DFT results

Q: What does TM give for AlBP2 [P3m1] (at 6 GPa)?
A: The volume per atom is 14.9 Å3/atom.

Q: What does PET-MAD-S 1.6+D3(BJ) (machine-learned potential) give for In3Bi3S2Se2Te5 [No. 8]?
A: The volume per atom is 30.0 Å3/atom.

Q: What does SevenNet-l3i5 (machine-learned potential) give for Sc2FeCuCo4C2 [No. 139] (at 8 gigapascals)?
A: The volume per atom is 10.8 Å3/atom.

Task: estimate the AM05 result for ordered InAs0.5Sb0.5 [No. 129].
Answer: volume per atom 25.8 Å3/atom

Q: What does PET-MAD-S 1.6 (machine-learned potential) give for TiSiSb [No. 129]?
A: The volume per atom is 17.9 Å3/atom.

Task: estimate the DFT-PBEsol result for BaSrAl4S4Se4 [C222] (at 2 GPa).
Answer: volume per atom 24.2 Å3/atom

Task: estimate the DFT-PBEsol result for niobium gallium carbide MAX phase.
Answer: volume per atom 14.2 Å3/atom

In experiments on CoIn2 (Fddd), the volume is 18.46 Å³/atom (diffraction).
Q: What does DFT-PBEsol give for intermetallic CoIn2 [No. 123]?
A: The volume per atom is 18.8 Å3/atom.

Task: estimate the r2SCAN+D3(BJ)-ATM result for Cu2InGaSe4 (copper indium gallium selenide) [No. 82].
Answer: volume per atom 22.9 Å3/atom

Q: What does PET-OMAD-S (machine-learned potential) give for KYIn2I2Cl4 [P1]?
A: The volume per atom is 35.4 Å3/atom.

Q: What does PET-OMAD-S (machine-learned potential) give for ScGa4AlAs6 (scandium gallium aluminum arsenide) [No. 156]?
A: The volume per atom is 23.5 Å3/atom.

Task: estimate the SevenNet-0 (machine-learned potential) result for intermetallic MgPd2Ga [No. 123].
Answer: volume per atom 15.6 Å3/atom

Q: What does DFT-PBEsol give for Sr3InO (strontium indium oxide) [No. 221]?
A: The volume per atom is 27.2 Å3/atom.

As measured, unstrained SnSe (Fm-3m) has a volume of 27.27 Å³/atom (diffraction).
Task: estimate the DFT (LDA) result for rock salt tin selenide [No. 225] (ε_[111] = -1.5%, uniaxial).
Answer: volume per atom 25.6 Å3/atom

Q: What does rev-vdW-DF2 give for NaHF [No. 12]?
A: The volume per atom is 13.0 Å3/atom.

Q: What does OFR2 give for TiRhSi [P63/mmc]?
A: The volume per atom is 13.8 Å3/atom.

Task: estimate the DFT-PBEsol result for SrLaI5 [C2/c].
Answer: volume per atom 37.3 Å3/atom

Task: estimate the r2SCAN+rVV10 result for Ti2Mo2Se5Te3 [P3m1] (+2% biaxial strain in the (0001) plane).
Answer: volume per atom 24.1 Å3/atom

Q: What does optB88-vdW give for AgInGa4Te4Se4 [No. 111]?
A: The volume per atom is 29.1 Å3/atom.

Q: What does PET-MAD-S 1.6 (machine-learned potential) give for CaMo2O5 [P21/m] (+3% biaxial strain in the (100) plane)?
A: The volume per atom is 13.3 Å3/atom.

Task: estimate the DFT-PBEsol result for AlB2N2P [No. 119] (at 20 gigapascals).
Answer: volume per atom 8.6 Å3/atom

Experimentally, Sr2BN2Cl (Pnma) has a volume of 19.87 Å³/atom (diffraction).
Q: What does BEEF-vdW give for Sr2BN2Cl [No. 166]?
A: The volume per atom is 21.6 Å3/atom.

Q: What does r2SCAN+SOC give for intermetallic SrAlGa4 [No. 191]?
A: The volume per atom is 20.5 Å3/atom.

Task: estimate the r2SCAN+D3(BJ) result for TiSn3S6Te2 [P3m1].
Answer: volume per atom 24.2 Å3/atom